Crystal & Space group & Method & Remark & Result & experiment \\
\hline
Ca$_{3}$O$_{6}$Se & #148 & r2SCAN & - & V$_{zz}$(Ca) -1.70 ×10²¹ V/m²; asymmetry parameter of the electric field gradient at Ca 0.97; magnitude of C$_{Q}$(Ca) 1.68 MHz; highest Ca NQR frequency 0.324 MHz & - \\
B$_{2}$CrV & #38 & r2SCAN & - & average interband contribution to Im(ε) in the 800–2500 nm range 35 & - \\
Zr6PdIn2 & P-62m & r2SCAN & - & density of states at the Fermi energy 0.90 per eV per atom & - \\
Th$_{2}$CH & #156 & r2SCAN & - & occupied H 1s band centre relative to E$_{F}$ -5.00 eV & - \\
Nb$_{6}$Zn$_{7}$ & #166 & r2SCAN & - & rigidity modulus 99.2 GPa; Young's modulus 247 GPa; Poisson ratio 0.25; volumetric mass density 8.40 g/cc; inverse volume compressibility 162 GPa; universal anisotropy index A^U 0.03 & - \\
Au$_{4}$ScY$_{3}$ & #123 & r2SCAN & - & lightness (L*) 68; a* coordinate in CIELAB color space 7; b* value 11; C* value in CIELAB color space 13 & - \\
AgCu$_{4}$F$_{7}$ & #44 & r2SCAN+U & - & per-atom electron population of the occupied Ag(4d) states 9.9; occupied Ag 4d band center relative to the valence band maximum -2.49 eV; per-atom electron population of the occupied Cu(3d) states 9.4; occupied Cu 3d band center relative to the valence band maximum -3.18 eV; per-atom electron population of the occupied F(2p) states 5.7; occupied F 2p band center relative to the valence band maximum -4.99 eV & - \\
AlGaS$_{5}$Sr$_{2}$ & #36 & r2SCAN & - & magnitude of C$_{Q}$(Al) 3.00 MHz; highest Al NQR frequency 0.863 MHz & - \\
Ba3In2(HPO3)6 & R-3 & r2SCAN & - & conduction-band density-of-states effective mass 1.0 m_e; effective DOS N$_{c}$ (T = 300 K) 2.5e+19 cm^-3; energy separation to the next conduction band 0.40 eV; m$_{h}$ 4.4 m_e; m$_{dh}$* 3.4 m_e; 300 K effective density of valence-band states N$_{V}$ 1.6e+20 cm^-3 & - \\
Ba$_{6}$IrO & #162 & r2SCAN+rVV10 & - & local magnetic moment on Ir -0.06 Bohr magnetons & - \\
Sc2TiTe4 & C2/m & r2SCAN+rVV10 & - & volume 27.6 A^3/atom & - \\
BGd$_{2}$Re$_{2}$Si$_{2}$ & #12 & r2SCAN & - & ρλ product along the least favorable axis 30.5 ×10⁻¹⁶ Ω m²; current spin polarization 28 % & - \\
C$_{14}$H$_{24}$Cu$_{2}$O$_{22}$ & #2 & r2SCAN+rVV10 shifted to the HSE06 gap & - & real part of the refractive index at 589 nm with the electric field 52° off the b axis 1.56; RI at 589 nm (vibration direction 24° from a) 1.64; refractive index at 589 nm at 14° to the c axis 1.70 & - \\
LaFeCo3B & P6/mmm & r2SCAN & - & PDOS(E$_{F}$) of lanthanum 5d orbitals per eV per atom of La 0.26; PDOS(E$_{F}$) of lanthanum 4f orbitals per eV per atom of La 0.089; PDOS(E$_{F}$) of iron 3d orbitals per eV per atom of Fe 0.37; PDOS(E$_{F}$) of cobalt 3d orbitals per eV per atom of Co 1.03; PDOS(E$_{F}$) of boron 2p orbitals per eV per atom of B 0.20 & - \\
Nb2Cu & P4/nmm & r2SCAN & - & enthalpy of formation 0.05 eV per atom & - \\
NpO$_{8}$Ra$_{6}$ & #225 & r2SCAN+U & - & volume 23.6 A^3/atom & - \\
GaRuV$_{2}$ & #216 & r2SCAN & - & ε′(633 nm) 23; imaginary part of the dielectric function at 633 nm 35 & - \\
AgAuCa$_{2}$ & #38 & r2SCAN & metallic, and in good metals electrons carry most of the heat & electronic heat conductivity λ$_{e}$ at 300 K by the Wiedemann–Franz–Lorenz law 51 W/mK; K/G 2.57; P-wave velocity V$_{P}$ 3.35 km s⁻¹; shear wave velocity 1.69 km s⁻¹; mean sound speed 1.90 km s⁻¹; θ$_{D}$ 191 K; κ$_{min}$ 0.43 W/mK & - \\
KPbSb & #186 & r2SCAN+rVV10 shifted to the HSE06 gap & - & refractive index extrapolated to infinite wavelength 3.48; ε$_{inf}$ 12.1; real part of the complex refractive index at 589 nm 4.30; birefringence Δn at long wavelengths 0.570; 589 nm birefringence 1.942; lowest photon energy with direct absorption coefficient α$_{dir}$ ≥ 1 μm⁻¹ 0.83 eV & - \\
Ca9Ge3N2 & P-3m1 & r2SCAN & - & number of electrons per f.u. not assigned to any atom 0.50 & - \\
CrInMnS$_{4}$ & #74 & r2SCAN & - & V$_{zz}$(Mn) 1.13 ×10²¹ V/m²; asymmetry parameter of the electric field gradient at Mn 0.28; magnitude of C$_{Q}$(Mn) 9.02 MHz; highest Mn NQR frequency 2.66 MHz; V$_{zz}$(In) 2.68 ×10²¹ V/m²; asymmetry parameter of the electric field gradient at In 0.59 & - \\
SrIrIn4 & Pmma & r2SCAN & - & lightness (L*) 83; a* coordinate in CIELAB color space -2; b* value 3; C* value in CIELAB color space 3 & - \\
C$_{14}$H$_{32}$N$_{2}$O$_{8}$P$_{2}$ & #2 & r2SCAN+rVV10 & - & elastic constant C$_{45}$ -0.1 GPa; elastic constant C$_{46}$ 0.8 GPa; elastic constant C$_{56}$ 2.0 GPa & - \\
K2Mg3S4 & P2/c & HSE06 & - & computed VBM–CBM gap 4.21 eV & - \\
AsBa$_{2}$Bi$_{2}$Sn$_{2}$ & #12 & r2SCAN+rVV10 & - & enthalpy of formation -0.66 eV per atom & - \\
Ag$_{3}$Yb$_{5}$ & #140 & r2SCAN & - & per-atom electron population of the occupied Yb(5d) states 1.6; occupied Yb 5d band centre relative to E$_{F}$ -1.97 eV; per-atom electron population of the occupied Yb(4f) states 13.8; occupied Yb 4f band centre relative to E$_{F}$ -0.32 eV; per-atom electron population of the occupied Ag(4d) states 9.7; occupied Ag 4d band centre relative to E$_{F}$ -5.28 eV & - \\
Ba2Sr2In3 & R-3m & r2SCAN & - & per-atom electron population of the occupied Ba(5p) states 6.0; occupied Ba 5p band centre relative to E$_{F}$ -14.41 eV; per-atom electron population of the occupied In(5s) states 1.7; occupied In 5s band centre relative to E$_{F}$ -5.06 eV; per-atom electron population of the occupied In(5p) states 2.8; occupied In 5p band centre relative to E$_{F}$ -1.08 eV & - \\
Yb(IO$_{3}$)$_{3}$·2H$_{2}$O & #2 & r2SCAN+rVV10 & - & volume 12.1 A^3/atom & volume = 12.66 Å³/atom (diffraction) \\
KAgSeF6 & P312 & r2SCAN shifted to the HSE06 gap & - & refractive index extrapolated to infinite wavelength 1.59; ε$_{inf}$ 2.52; real part of the complex refractive index at 589 nm 1.61; birefringence Δn at long wavelengths 0.046; 589 nm birefringence 0.051; ν$_{d}$ 34 & - \\
PdPt$_{2}$Sc & #123 & r2SCAN & - & magnitude of C$_{Q}$(Pd) 83.1 MHz; highest Pd NQR frequency 24.9 MHz & - \\
As$_{3}$Zr$_{4}$ & #220 & r2SCAN & - & wavelength at the reflectance minimum 420 nm; reflectivity at the bottom of the spectral dip 36 % & - \\
RbMgSbS3 & P21/m & r2SCAN+rVV10 & - & V$_{zz}$(Rb) -3.20 ×10²¹ V/m²; asymmetry parameter of the electric field gradient at Rb 0.08; magnitude of C$_{Q}$(Rb) 10.3 MHz; highest Rb NQR frequency 5.16 MHz; V$_{zz}$(Mg) 0.69 ×10²¹ V/m²; asymmetry parameter of the electric field gradient at Mg 0.76 & - \\